Simulation summary

compound; space group; case; theory; remark; result; lab value
high-pressure uranium trioxide; -; -; HSE; -; theoretical minimum direct band gap 4.080 eV; UO3 (P21): band gap = 2.17 eV (experimental value quoted from Idriss)
NbPtAu intermetallic; Cmcm; -; SevenNet-l3i5 (machine-learned potential); without LO-TO splitting; highest phonon wavenumber at q = 0 (without LO–TO splitting) 189 cm^-1; -
Sc4Pt2AgZn intermetallic; R-3m; (11-20)-oriented surface, d_slab = 11.6 Å; r²SCAN; -; work function Φ 3.7 eV; -
Ca2FeN2 (calcium iron nitride); C2/m; substitutional phosphorus impurity at the nitrogen site (P_N) (next to 2 Fe), substitution level 1/12; r²SCAN; "not the ground state; doubtful: the run may have ended in a false, metastable or unconverged electronic or spin state"; "density of states N(E) averaged over approximately EF ± 0.4 eV 0.247 states/eV per atom; spin polarization near EF -31.32 %; total spin moment ms of the cell 12.65 μ_B; largest on-site spin moment 1.967 μ_B"; -
alumina; P2_1/c; -; rVV10; -; theoretical Eg 4.4 eV; Al2O3 (phase not stated): band gap = 8.8 eV (approximate)
CrTaC2 (chromium tantalum carbide); P4/mmm; (110)-oriented surface, d_slab = 8.6 Å; HISS; doubtful; magnetic moment per atom 0.6 Bohr magnetons per atom; -
Ga5Al3As6Sb2; Pm; neutral vacant arsenic site (Va_As) (site 6 of 6), 32-site supercell, all Δμ = 0 relative to the elemental phases; r²SCAN; -; E_f 3.7 eV; -
Zr2Pt2GaSb (zirconium platinum gallium antimonide); Fdd2; substitutional arsenic impurity at the antimony site (As_Sb), substitution level 1/4; B3PW91; -; "theoretical largest energy gap near the Fermi level 1.871 eV; theoretical gap between the highest occupied and lowest unoccupied levels 1.871 eV"; -
Co2Hf3Si4; C2/m; -; r²SCAN; -; average distance from Co to its 4 nearest neighbors 2.256 angstrom; -
MgZn2Te3 (magnesium zinc telluride); Cmc2_1; (010)-oriented surface, d_slab = 11.4 Å; GGA-PBEsol; -; theoretical minimum direct band gap 1.851 eV; -
orthorhombic bismuth metasilicate; Cmc2_1; substitutional titanium impurity at the bismuth site (Ti_Bi), substitution level 1/8; r2SCAN-L; -; "total spin moment ms of the cell 1 μ_B; largest on-site spin moment 0.854 μ_B"; -
La4Y3ScO12; P-1; -; HSE; -; theoretical Eg 6.1 eV; -
MgCd3Zn2O6; Cm; neutral Cd-on-Zn antisite (site 1 of 2), 24-atom cell, from the pure elements; GGA-PBEsol; -; E_f 1.1 eV; -
RuNi2Cu2; R-3m; -; optB86b-vdW; doubtful: it includes the strain energy of another functional's geometry; E_form 0.1 eV atom⁻¹; -
Ti5Cu3Al2 intermetallic; P3m1; neutral vacant copper site (Va_Cu) (site 1 of 3), 40-site supercell, all Δμ = 0 relative to the elemental phases; r²SCAN; -; E_f 1.3 eV; -
Ga2AlAs3 (gallium aluminum arsenide); Cc; (010)-oriented surface, d_slab = 6.9 Å; HISS+SOC; doubtful: it includes the strain energy of another functional's geometry; surface energy γ 0.7 J m⁻²; -
D03 Fe3Ge(110) surface; -; d_slab = 8.0 Å; BEEF-vdW; doubtful: it includes the strain energy of another functional's geometry; surface energy γ 1.8 J m⁻²; -
Na2LiSc6Nb3N12; Fmm2; -; MACE-MPA-0 (machine-learned potential); -; "G_Hill 109.2 GPa; modulus of elasticity (Hill average) 267.2 GPa; ω_max(Γ) of the simulation cell 747.3 cm^-1; mixing energy relative to LiSc2NbN4 and NaSc2NbN4 in the Fmm2 structure -1.894 meV per atom; Poisson's ratio (Hill) 0.223; longitudinal wave speed cL in a polycrystal 8.135 km s⁻¹"; -
Hf4Zr4CN; C2/m; -; HSE; -; theoretical Eg 0.0 eV; -
CoPdGe2Si2; R3m; -; HSE; -; theoretical Eg 0.0 eV; -
CaCu2O3 (calcium copper oxide); Pmmn; substitutional chromium impurity at the calcium site (Cr_Ca), substitution level 1/8; HSE; doubtful; substitutional energy -6.0 eV; -
Nb3SiN; Cmcm; -; GGA-PBEsol; -; lowest zone-center optical phonon frequency (negative if imaginary) 123.1 cm^-1; -
PbCd5S6 (lead cadmium sulfide); Pm; neutral vacant sulfur site (Va_S) (site 4 of 6), supercell of 24 atoms; HSE; -; "theoretical largest energy gap near the Fermi level 1.899 eV; theoretical gap between the highest occupied and lowest unoccupied levels 1.899 eV"; -
Na3Ba3PBi2; P-62m; -; r2SCAN+SOC; -; effective mass of electrons 0.18 m_e; -